crystal & symmetry & system & measured & method & remark & result \\
\hline
KMgAs (100) & #129 & atoms: as cut & - & r²SCAN+rVV10 & - & ionization potential (semilocal DFT) 4.12 eV; semilocal EA 2.31 eV \\
Li$_{2}$PdAl & #216 & - & volume = 13.72 Å³/atom (diffraction) & r²SCAN & - & average volume per atom 13.9 Å3/atom \\
Re4TcC3 & P3m1 & - & - & r²SCAN & - & crystallographic density D$_{x}$ 16.47 g cm⁻³; decomposition energy ΔE$_{d}$ (compound minus competing phases) 38 meV atom⁻¹; cohesive energy of the solid 7.45 eV/atom; Fermi-level density of states 0.24 per eV per atom \\
tausonite (STO) & - & - & band gap = 3.2 eV (298 K) & r²SCAN+rVV10 & - & computed band-gap energy 2.27 eV \\
NaBa$_{3}$SrSiS$_{4}$ & #82 & - & - & r²SCAN & - & magnetization M 0.00 μB/atom \\
Ti4Ta3Hg2B12 & P-3m1 & - & - & r²SCAN & - & crystallographic density D$_{x}$ 9.68 g cm⁻³; decomposition energy ΔE$_{d}$ (compound minus competing phases) 100 meV atom⁻¹; cohesive energy of the solid 6.43 eV/atom; Fermi-level density of states 0.29 per eV per atom \\
SrMgSbCl & #129 & - & - & r²SCAN+rVV10 & - & bulk modulus B$_{0}$ 37 GPa \\
RbSc$_{2}$OTe$_{2}$ (001) & #123 & - & - & r²SCAN & - & specific surface energy 0.26 J/m^2 \\
Sc$_{6}$Ta$_{3}$C$_{8}$Br & #164 & - & - & r²SCAN & - & surface energy γ of the lowest-energy face in its most stable termination 0.29 J/m^2; WF of the most easily formed facet in its most stable termination 4.31 eV \\
LaIr$_{5}$ & #74 & - & LaIr5 (D2d, P6/mmm): band gap = 0 eV (a metal, no gap) & r²SCAN & - & computed band-gap energy 0.00 eV \\
CsScSe$_{2}$ & #194 & - & - & the study of doping limits (r²SCAN, against HSE06's band edges) & - & p-type Fermi-level pinning energy above the valence-band maximum -0.27 eV; n-type pinning energy below the CBM -0.03 eV; max(n-type doping limit below CBM, p-type doping limit above VBM) -0.03 eV \\
In$_{15}$IrV$_{15}$AsO$_{64}$ & #1 & - & - & HSE06 & - & computed band-gap energy 1.84 eV \\
TiTa$_{11}$WSi$_{3}$B$_{14}$ & #59 & - & - & r²SCAN & - & magnetization M 0.00 μB/atom \\
BaLa$_{4}$Al$_{3}$Si$_{7}$ & #187 & - & - & PBEsol & - & shear elastic modulus 44 GPa; tensile modulus 111 GPa \\
Heusler Cu2HfAl & Fm-3m & (110) surface & - & r²SCAN & - & specific surface energy 1.94 J/m^2 \\
NaSrPd$_{4}$Si$_{4}$ & #123 & - & - & r²SCAN & - & magnetization M 0.00 μB/atom \\
Gd$_{2}$MnN$_{3}$ & #71 & neutral nitrogen-site vacancy & - & r²SCAN & - & net magnetic moment of the vacancy supercell relative to the pristine supercell 0.97 μB \\
NiIn$_{2}$ & #140 & - & - & r²SCAN & - & bulk modulus B$_{0}$ 80 GPa \\
CsLaCdTe$_{3}$ & #63 & - & volume = 39.28 Å³/atom (293 K, diffraction) & r²SCAN+rVV10 & - & average volume per atom 39.5 Å3/atom \\
Tl2MgO4 & P4122 & (001) surface & - & r²SCAN & - & specific surface energy 0.98 J/m^2 \\
Cu2CdSiS4 & P21/m & - & Cu2CdSiS4 (Pmn21): optical gap = 2.52 eV (at an unstated temperature, by diffuse reflectance spectroscopy) & HSE06 & - & computed E$_{g}$ (direct) 2.20 eV \\
half-Heusler ZrIrSb (110) & - & - & - & r²SCAN & - & specific surface energy 1.76 J/m^2 \\
Mg3InGaO6 & R3m & - & - & TASK & - & computed E$_{g}$,dir^TASK − E$_{g}$,fund^TASK 0.10 eV \\
CaTh$_{4}$(AsO$_{4}$)$_{6}$ & #119 & - & - & r²SCAN & - & shear elastic modulus 37 GPa; tensile modulus 101 GPa \\
W4Ge & P4/nmm & - & - & r²SCAN & - & average volume per atom 15.6 Å3/atom \\
Ba$_{3}$Cu$_{2}$ScInO$_{5}$Te$_{2}$ & #65 & - & - & HSE06 & - & average volume per atom 18.9 Å3/atom \\
BaTm2Se4 & Pnma & - & - & the Wannier-Mott model (on r²SCAN's masses and permittivity) & by the Wannier-Mott model; 4f levels left out & computed binding energy of the exciton associated with the optical gap 0.09 eV \\
WRu7 & P-6m2 & - & - & r²SCAN & - & shear elastic modulus 199 GPa; tensile modulus 498 GPa \\
Li$_{2}$CdSiTe$_{3}$Se (110) & #8 & against: water & - & r²SCAN+rVV10 & from the mean of two faces 0.6 eV apart; about 0.8 eV more on a face of like energy; a learned potential puts a cut that couldn't be used 0.05 J/m² lower & ionization potential (semilocal DFT) 5.37 eV; semilocal EA 3.66 eV \\
Sr$_{6}$Mo$_{5}$O$_{20}$(AsO$_{4}$) & #2 & - & - & r²SCAN & the magnetic order is undecided & largest atom-resolved magnetic moment 0.49 μB; μ_0M_s 0.02 T; magnetic energy difference ΔE = E$_{other}$ − E$_{FM}$ (lowest-energy other order) 0.0 meV per magnetic atom \\
V$_{2}$W$_{10}$N$_{13}$ & #25 & - & - & r²SCAN & - & magnetization M 0.01 μB/atom \\
La$_{2}$Pd$_{2}$O$_{7}$ (110) & #227 & - & - & r²SCAN & may be polar & specific surface energy 1.30 J/m^2 \\